Task: estimate the r²SCAN result for MnAl (space group P4/mmm) (+2.4% biaxial strain in the (001) plane, other dimensions held) (remark: not the ground state).
Answer: magnetic moment 0.00 μB per atom

Task: estimate the HISS result for In₃ZnCo₈Mn₄ (space group Pm3̄m).
Answer: magnetic moment 1.84 μB per atom

Q: What does r²SCAN give for NdCuIn3 (space group I4mm)?
A: The magnetic moment is 0.67 μB per atom.

Task: estimate the r²SCAN result for InPd₂Pr (space group Fm3̄m) (on the lattice of PrAg2In).
Answer: magnetic moment 0.58 μB per atom

Task: estimate the LDA result for Sn₃Pu (space group Pm3̄m) (remark: not the ground state).
Answer: magnetic moment 1.34 μB per atom

Task: estimate the LDA result for Mn₂Rb₃CsSb₄ (space group Amm2).
Answer: magnetic moment 0.71 μB per atom

Q: What does GGA-PBEsol give for FeCeSi (space group P4/nmm)?
A: The magnetic moment is 0.06 μB per atom.

Task: estimate the r²SCAN result for FeRuO₃ (space group R3c).
Answer: magnetic moment 0.80 μB per atom

Task: estimate the AM05 result for LaMn2GeSi (space group I4mm) (+1% biaxial strain in the (001) plane).
Answer: magnetic moment 0.71 μB per atom

Task: estimate the GGA-PBEsol result for Mn3Fe3Co2Ni2 (space group P4mm) (remark: doubtful).
Answer: magnetic moment 0.83 μB per atom

Task: estimate the r²SCAN result for InCu₂Gd₂ (space group P4/mbm).
Answer: magnetic moment 3.06 μB per atom

Task: estimate the MGGAC result for Ti₂TaO₆ (space group P3̄1m) (P-31m order with 67% unlike pairs).
Answer: magnetic moment 0.11 μB per atom

Q: What does HSE give for Pt₂NiCo (space group P6̄m2)?
A: The magnetic moment is 1.00 μB per atom.

Task: estimate the PBEsol+SOC result for CrRbS₂O₈ (space group P3̄).
Answer: magnetic moment 0.25 μB per atom
Measurements on CrRbS2O8 (P-3) find a saturation moment per atom of 0.25 μB (powder, 1.8 K, magnetisation against field).

Q: What does r²SCAN give for Ru₃Nb₂Mn₃ (space group Cmmm) (on the lattice of Nb2V3Ru3)?
A: The magnetic moment is 1.35 μB per atom.

Task: estimate the HSE result for FeGeO3 (space group Cmcm).
Answer: magnetic moment 0.80 μB per atom

Task: estimate the LDA result for VCuRb₂Cl₆ (space group P3̄m1).
Answer: magnetic moment 0.20 μB per atom

Q: What does PBEsol+SOC give for Co3AgCu2 (space group P3m1)?
A: The magnetic moment is 0.80 μB per atom.

Q: What does HISS give for HoKSe2 (space group R-3m)?
A: The magnetic moment is 1.00 μB per atom.

Task: estimate the LDA result for Al₂RhFe (space group P4/mmm).
Answer: magnetic moment 0.10 μB per atom

Task: estimate the r²SCAN result for MnCd₃Te₄ (space group R3m) (spins alternating (10-10) planes).
Answer: magnetic moment 0.00 μB per atom

Task: estimate the r²SCAN result for V₃Ca₂O₈ (space group C2/m) (+1.5% biaxial strain in the (001) plane, other dimensions held).
Answer: magnetic moment 0.23 μB per atom

Task: estimate the r²SCAN result for Hf3Co4Ga (space group P4/mmm).
Answer: magnetic moment 0.38 μB per atom

Q: What does r²SCAN give for Mn₃CrMo₄ (space group P4/mmm) (remark: doubtful)?
A: The magnetic moment is 0.59 μB per atom.

Q: What does SCAN give for CrLi₂NaO₄ (space group I4̄2m) (at 10 GPa)?
A: The magnetic moment is 0.12 μB per atom.

Task: estimate the HSE result for Pt₆MnIn₅ (space group Immm).
Answer: magnetic moment 0.40 μB per atom

Q: What does r²SCAN give for Co₈Fe (space group I4/mmm) (+0.8% uniaxial strain along [100])?
A: The magnetic moment is 1.89 μB per atom.

Task: estimate the AM05 result for FeMo₄W₅ (space group P4/mmm).
Answer: magnetic moment 0.21 μB per atom

Task: estimate the GGA-PBEsol result for Sn₂FeBa₃O₉ (space group P3̄m1) (at 10 GPa).
Answer: magnetic moment 0.27 μB per atom

Task: estimate the GGA-PBEsol result for Ni₄CoPt (space group Pmmm).
Answer: magnetic moment 0.78 μB per atom

Q: What does GGA-PBEsol give for Ni₃PtFe₃Mn (space group Cm) (+1.2% shear strain between [010] and [001]) (remark: not the ground state)?
A: The magnetic moment is 1.47 μB per atom.

Q: What does r²SCAN give for IrNi2Cu2 (space group Imm2)?
A: The magnetic moment is 0.41 μB per atom.